Simulation summary

K₂BeSiH₆ (P3m1)
functional: DFT (r2SCAN)
volume: 16.6 Å³/atom

SrAcAlTiO6 (P42/mmc)
functional: DFT (r2SCAN)
volume: 11.7 Å³/atom

NaLa4Pd15 (P4/mmm)
functional: DFT (r2SCAN)
volume: 18.0 Å³/atom

BaCdSiSe4 (Ama2)
functional: r2SCAN+rVV10
volume: 29.2 Å³/atom

Ir₃O₈ (R3̄)
functional: DFT (r2SCAN)
volume: 10.7 Å³/atom

Mg3BeGa5 (Pnma)
functional: DFT (r2SCAN)
volume: 17.5 Å³/atom

LiMoO₂ (Pmmn)
functional: r2SCAN+U
volume: 10.2 Å³/atom

Cr₃C₁₄Te₆ (P3̄)
functional: DFT (r2SCAN)
volume: 17.7 Å³/atom

BaIn2O4 (Fd-3m)
functional: hybrid DFT (HSE06)
volume: 16.0 Å³/atom
observed: BaIn2O4 (P21/c): volume 14.68 Å³/atom (diffraction)

Li₂BaGeS₄ (I4̄2m)
functional: DFT (r2SCAN)
volume: 22.6 Å³/atom

Sb9Te (R-3m)
functional: r2SCAN+D4
volume: 31.2 Å³/atom

tricadmium silicate (Cd₃SiO₅) (P4/nmm)
functional: DFT (r2SCAN)
volume: 12.9 Å³/atom

Y₄Pt₂BrCl (P4/mmm)
functional: DFT (PBEsol)
volume: 22.6 Å³/atom

Zr₂₀Co₆As₂₁ (P3̄m1)
functional: DFT (r2SCAN)
volume: 18.9 Å³/atom

IrPt₄Cu₇Au₂Ga₂ (P2/m)
functional: DFT (r2SCAN)
volume: 13.8 Å³/atom

KNaBi2Te4 (R-3m)
functional: r2SCAN+rVV10
volume: 34.3 Å³/atom

YPd₄AgHg (I4̄m2)
functional: DFT (r2SCAN)
volume: 18.0 Å³/atom

Li₂₆YAu₂₇ (Pm3̄m)
functional: DFT (r2SCAN)
volume: 15.3 Å³/atom

LaNiGe3 (I4mm)
functional: DFT (r2SCAN)
volume: 18.8 Å³/atom

B2 LaZn
functional: DFT (r2SCAN)
volume: 26.4 Å³/atom
observed: volume 26.37 Å³/atom (diffraction)

gadolinium pyrosilicate (Gd₂Si₂O₇) (P4₁2₁2)
functional: DFT (r2SCAN)
volume: 12.6 Å³/atom
observed: Gd2Si2O7 (P-1): volume 12.29 Å³/atom (diffraction)

Cu2AlTe3 (Imm2)
functional: DFT (r2SCAN)
volume: 26.6 Å³/atom

LaSbS₃ (Pna2₁)
functional: DFT (r2SCAN)
volume: 25.7 Å³/atom

LiCdAl₃Si₃O₁₂ (P3̄)
functional: DFT (r2SCAN)
volume: 12.3 Å³/atom